Q: What does DFT-r2SCAN give for LaMgNiN3 in C2/m?
A: The volume is 16.3 Å³ per atom.

Q: What does r2SCAN+rVV10 give for Cu3Ge2Sb5 in #1?
A: The volume is 22.6 Å³ per atom.

Q: What does r2SCAN+rVV10 give for Sc3InSe4 in #25?
A: The volume is 23.3 Å³ per atom.

Task: estimate the DFT-r2SCAN result for Sr3ZrSe5 in #14.
Answer: volume 31.9 Å³ per atom

Task: estimate the DFT-r2SCAN result for Si3B4 in #6.
Answer: volume 12.9 Å³ per atom

Q: What does r2SCAN+rVV10 give for PtSiSb2 in P21/c?
A: The volume is 23.0 Å³ per atom.

Task: estimate the DFT-r2SCAN result for In7Si2 in #166.
Answer: volume 26.8 Å³ per atom

Q: What does DFT-r2SCAN give for SrLa in I-4m2?
A: The volume is 46.3 Å³ per atom.

Task: estimate the r2SCAN+rVV10 result for TiRu2P3 in #14.
Answer: volume 13.8 Å³ per atom

Q: What does r2SCAN+rVV10 give for Ag5S3 in #38?
A: The volume is 19.8 Å³ per atom.

Task: estimate the DFT-r2SCAN result for CuSiO in #1.
Answer: volume 13.9 Å³ per atom

In the lab, RhBi2 (P21/c) shows a volume of 24.14 Å³/atom (diffraction).
Task: estimate the r2SCAN+rVV10 result for RhBi2 in P-1.
Answer: volume 25.4 Å³ per atom

Q: What does DFT-r2SCAN give for Al2B5 in #12?
A: The volume is 8.8 Å³ per atom.

Task: estimate the DFT-r2SCAN result for La7B in P2/m.
Answer: volume 34.2 Å³ per atom

Task: estimate the r2SCAN+rVV10 result for C6Bi11 in #164 (nonmagnetic calculation).
Answer: volume 26.2 Å³ per atom

Q: What does r2SCAN+U give for Mn2F5 in #63?
A: The volume is 14.8 Å³ per atom.